Computed values

| Formula | Symmetry | Case | Functional | Remark | Result | expt. |
|---|---|---|---|---|---|---|
| AlGaNP | P3m1, trigonal | - | PET-OMAD-S (machine-learned potential) | - | C44 45.93 GPa | - |
| Al6N8SiZn | Pm, monoclinic | point defect V_N^{0} (site 6 of 6), 32-atom supercell, elemental reference states | MACE-MPA-0+D3(BJ) (machine-learned potential) | - | energy of formation 5.70 eV | - |
| CN2Ti3 | P-3m1, trigonal | (10-10) facet, 5.2-Å-thick slab | DFT-PBEsol | - | E_surf 3.40 J/m^2 | - |
| Co3GeSi2Ti3 | P31m, trigonal | point defect Ge_Si^{0}, 27-atom supercell | DFT-PBE | - | mean density of states in a window of roughly ±0.4 eV centred on E_F 0.752 states/eV per atom; spin polarization ratio near the Fermi energy 0.52 %; maximum local spin moment 0.034 μB | - |
| Ga2Se4Sr | Cccm, orthorhombic | point defect Ar_i^{0}, 28-atom supercell | DFT-r2SCAN | - | maximum change in position of a host atom 0.088 Å | - |
| ordered InP0.5As0.5 | R-3m, rhombohedral | - | DFT-PBEsol | - | cell volume per atom 21.4 Å^3/atom | - |
| SiTe2 | I-42d, tetragonal | - | DFT-PBE | - | highest Gamma-point phonon wavenumber of the calculated cell 366.7 1/cm | - |
| Ge4Si2Ta3 | C222, orthorhombic | (001) facet, 6.7-Å-thick slab | DFT-PBE | - | mean density of states in a window of roughly ±0.2 eV centred on E_F 0.975 states/eV per atom | - |
| ordered MoS1.5Te0.5 | P3m1, trigonal | point defect Bi_Te, site fraction 1/4 | rev-vdW-DF2 | - | calculated occupied-unoccupied gap 0.000 eV | - |
| β-NOTa | - | (001) facet, 5.2-Å-thick slab | HSE06@PBE | - | calculated band gap 3.07 eV | bulk NOTa (P21/c): band gap = 2.25 eV (powder, optical) |
| PbFBr | P4/nmm | (100) surface, 6.2 Å film | DFT-PBEsol | - | electron affinity (EA) 3.36 eV | - |
| Ni5Pd | - | film, in (100) orientation,, parent-cubic {110} orientation, with a thickness of about 8 Å | PBE+rVV10L | - | mean density of states in a window of roughly ±0.2 eV centred on E_F 1.646 states/eV per atom; spin polarization ratio near the Fermi energy -82.11 %; maximum local spin moment 0.791 μB | - |
| Hf2ZrSnS8 | P2/m | Bi substituting for Hf (site 2 of 2), 1 in 4 | DFT-PBEsol | doubtful | net spin magnetization integrated over the cell 0.061 μB; maximum local spin moment 0.006 μB | - |
| zincblende Si0.5Ge0.5 | - | (110) facet, 11.7 Å film with H-terminated surfaces | DFT (LDA) | - | E_vac − E_VBM 4.56 eV | - |
| GeO6Si2 | C2, monoclinic | point defect N_O (site 1 of 3), 16.7% N substitution | DFT-PBE | - | calculated widest DOS gap near the Fermi level E_F 2.887 eV; calculated occupied-unoccupied gap 0.759 eV | - |
| Ge2Li8O7S | Pm, monoclinic | - | vdW-DF | - | formation energy per atom -1.95 eV per atom | - |